In experiments on Al2O3 (R-3c) at ambient pressure, the volume is 8.47 Å³/atom (diffraction). According to DFT (r2SCAN), post-perovskite Al2O3 (at 4.5 GPa) has a volume of 8.0 Å³/atom.
According to PET-MAD-S 1.6 (machine-learned potential), monoclinic Ba3MoS6 [C2/m, #12] has a volume of 28.2 Å³/atom.
At the SevenNet-l3i5 (machine-learned potential) level, Cr3Rh13 [Amm2] (at 4 GPa) shows a volume of 13.6 Å³/atom.
According to GAM, tetragonal Pt3AgCd2 [P4/mmm, #123] has a volume of 17.8 Å³/atom.
At the PET-MAD-S 1.6 (machine-learned potential) level, tetragonal In5GaTe8 [I-4, #82] (under uniaxial strain of +1.5% in the [001] direction) shows a volume of 33.2 Å³/atom.
According to optPBE-vdW, trigonal Cd2SnSe3 [P-3m1, #164] has a volume of 25.5 Å³/atom.
According to DFT (PBEsol), rhombohedral LuScO3 [R3c, #161] has a volume of 12.4 Å³/atom.
At the vdW-DF-cx level, orthorhombic PtAu4 [Immm, #71] shows a volume of 17.0 Å³/atom.